Q: What does HSE06+D3(BJ) give for a neutral Se antisite on the S site (site 1 of 6) in Hf$_4$ZrS$_6$Se$_4$ [P3m1, no. 156] (45-atom supercell)?
A: The computed largest E$_g$ near the Fermi energy is 1.259 eV and the computed energy gap between occupied and unoccupied states is 1.259 eV.

Task: estimate the r²SCAN result for Ti$_4$AuInC$_2$ [P$\bar{6}$m2, no. 187].
Answer: computed VBM–CBM gap 0.00 eV

Task: estimate the EAM (force field) result for Ta$_2$W$_3$Al$_6$ [Amm2, no. 38] (remark: doubtful: it relaxed to a cell whose proportions differ from the given one's by over 8%).
Answer: max. Γ phonon freq. (computed cell) 299.8 1/cm and ΔE$_{mix}$ vs. Cmmm Ta$_5$Al$_6$ and Cmmm W$_5$Al$_6$ -7.822 meV per atom

Q: What does HSE give for the (0001) surface plane of Rh$_2$Pt [P$\bar{3}$m1, no. 164] (6.6 Å thick film)?
A: The density of states within about 0.2 eV of the Fermi energy is 1.524 states/eV per atom.

Task: estimate the HSE result for neutral interstitial Sb in Ga$_3$Al$_5$Sb$_8$ [R3m, no. 160] (48-atom supercell).
Answer: computed energy gap between occupied and unoccupied states 0.000 eV

Task: estimate the N12 result for a neutral B antisite on the As site in Ta$_3$B$_2$As [P6$_3$/mmc, no. 194] (36-atom supercell).
Answer: density of states within about 0.4 eV of the Fermi energy 0.301 states/eV per atom

Task: estimate the EV93 result for TlSO2F [P2_1/m].
Answer: m$_e$* 1.69 m0

Task: estimate the PET-MAD-S 1.6 (machine-learned potential) result for KHBr$_2$ [I4/mcm, no. 140] (remark: without LO-TO splitting).
Answer: maximum zone-center phonon frequency (no LO-TO splitting) 804 1/cm

Q: What does r²SCAN give for MgTi$_2$Mo [P4/mmm, no. 123]?
A: The unit cell dimension a is 3.246 Å, the c is 6.725 Å, the mass per unit volume is 5.063 g/cm3, the mean distance to the closest neighbouring atom is 2.774 Å and the minimum atomic pair distance r$_{min}$ is 2.695 Å.

Task: estimate the r2SCAN+D4 result for the (11$\bar{2}$0) surface plane of Cd$_5$S$_4$Se [R$\bar{3}$m, no. 166] (3.8 Å thick film).
Answer: electron affinity 4.20 eV

Task: estimate the PET-OMAD-S (machine-learned potential) result for Y$_6$Rh$_4$Zn$_3$Au$_3$ [Amm2, no. 38].
Answer: arithmetic mean of the Voigt and Reuss shear moduli 34.76 GPa, polycrystalline Young's modulus (Hill) 93.15 GPa, max. Γ phonon freq. (computed cell) 208.9 1/cm, ΔE$_{mix}$ vs. P$\bar{6}$2m Y$_3$Rh$_2$Au$_3$ and P$\bar{6}$2m Y$_3$Rh$_2$Zn$_3$ -12.97 meV per atom, ν (Hill average) 0.340 and polycrystalline longitudinal sound velocity 3.981 km/s

Q: What does r2SCAN+SOC give for the (110) surface plane of YScAgCu [P4mm, no. 99] (7.2 Å thick film)?
A: The density of states within about 0.2 eV of the Fermi energy is 0.822 states/eV per atom.

Q: What does MS-B86bl give for LaRhPdSi$_2$ [I$\bar{4}$m2, no. 119]?
A: The density of states within about 0.2 eV of the Fermi energy is 0.785 states/eV per atom.

Q: What does AM05 give for the (001) surface plane of trirutile ZnTa$_2$O$_6$ (9.2 Å thick film)?
A: The electron affinity is 4.71 eV.

Q: What does vdW-DF give for a neutral Cs vacancy in CsAgAu2Se2 [C2/m] (36-atom cell, from the pure elements) (remark: doubtful: it includes the strain energy of another functional's geometry)?
A: The defect formation energy is 3.96 eV.

Task: estimate the rVV10 result for a neutral vacant W site (next to 3 S and 3 Se) in NbW$_3$S$_6$Se$_2$ [Imm2, no. 44] (24 atoms per supercell, pure elements as reference).
Answer: defect formation energy 4.36 eV

Q: What does r²SCAN give for the (100) surface plane of Fe$_5$Co$_4$Ge [C2/m, no. 12] (23.0 Å thick film)?
A: The mean distance to the closest neighbouring atom is 2.423 Å, the film thickness t from the outermost nuclear positions is 21.93 Å and the minimum atomic pair distance r$_{min}$ is 2.370 Å.

Q: What does PET-OMat-S (machine-learned potential) give for the (100) surface of Ni2ZrGe2 [P4/nmm] (7.6 Å film)?
A: The specific surface energy is 1.39 J/m².

Q: What does HSEsol give for a (11$\bar{2}$0) thin film of MoRuGe (approximately 8 Å thick, indexed in the ordered unit cell, with Pd on the outermost Ru sites)?
A: The density of states within about 0.2 eV of the Fermi energy is 0.548 states/eV per atom.

Q: What does SevenNet-0 (machine-learned potential) give for the (11$\bar{2}$0) surface plane of Ru$_3$CuAl$_2$ [P$\bar{3}$m1, no. 164] (6.3 Å thick film)?
A: The specific surface energy is 2.07 J/m².

Q: What does r²SCAN give for a neutral vacant O site (site 1 of 2) in SrYCr$_2$O$_8$ [I$\bar{4}$m2, no. 119] (36-atom supercell)?
A: The density of states within about 0.4 eV of the Fermi energy is 0.351 states/eV per atom, the spin polarization near the Fermi level is 96.89 %, the total magnetic moment per cell is 5 Bohr magnetons and the highest spin moment of any atom is 2.199 Bohr magnetons.

Task: estimate the LDA result for the (010) surface plane of MnFe$_2$Ga [Immm, no. 71] (8.0 Å thick film).
Answer: density of states within about 0.2 eV of the Fermi energy 1.225 states/eV per atom, spin polarization near the Fermi level -15.40 % and highest spin moment of any atom 3.184 Bohr magnetons

Q: What does r²SCAN give for HfPd$_2$Cu [P4/mmm, no. 123]?
A: The density of states within about 0.2 eV of the Fermi energy is 0.290 states/eV per atom and the avg. Fermi velocity v$_F$ is 6.739 10⁵ m/s.

Q: What does HSE give for a neutral vacant Pd site in BaPd$_4$BiP$_2$ [P4/mmm, no. 123] (32-atom supercell)?
A: The density of states within about 0.4 eV of the Fermi energy is 0.420 states/eV per atom.

Q: What does LDA give for ZnPbSe$_2$ [P4/mmm, no. 123]?
A: The atomic volume is 23.3 Å³ per atom.

Q: What does LDA give for Zn replacing Al (site 2 of 2) in Ga$_2$Al$_3$N$_5$ [Imm2, no. 44] (substitution level 1/15)?
A: The computed largest E$_g$ near the Fermi energy is 2.870 eV and the computed energy gap between occupied and unoccupied states is 0.000 eV.
As measured, Al0.6Ga0.4N (alloy, wurtzite, P63mc) has a band gap of 4.72 eV (film, 295 K, optical transmission).

Q: What does HSE give for Sb replacing Se (site 1 of 3) in Be$_2$Zn$_5$S$_4$Se$_3$ [R3m, no. 160] (substitution level 1/9)?
A: The ΔE$_{sub}$ is 3.22 eV.

Q: What does SevenNet-0 (machine-learned potential) give for SrMgPd2Hg [F222]?
A: The atomic volume is 22.8 Å³ per atom.

Task: estimate the GGA-PBEsol result for the (101) surface of LaNbO4 [I41/a] (9.7 Å film).
Answer: specific surface energy 0.95 J/m²

Q: What does r²SCAN give for WSi$_5$C$_5$N [P1, no. 1] (two dopants in close proximity)?
A: The unit cell dimension a is 6.221 Å, the unit-cell parameter b is 6.277 Å, the c is 6.953 Å and the shortest N–N distance is 2.789 Å.

Task: estimate the HSE result for a neutral vacant Ta site in TaRu$_3$ [C2/m, no. 12] (32-atom cell, Ta-rich growth conditions) (remark: doubtful: it includes the strain energy of another functional's geometry).
Answer: defect formation energy 5.31 eV

Task: estimate the HSE result for the (11$\bar{2}$0) surface plane of Mg$_4$Pt$_2$PdAg [R$\bar{3}$m, no. 166] (9.0 Å thick film).
Answer: computed VBM–CBM gap 0.00 eV